Calculated properties

## hexagonal lithium peroxide (#194)
DFT-PBEsol results
V/N: 8.0 Å³ per atom
measured: volume = 8.37 Å³/atom (diffraction)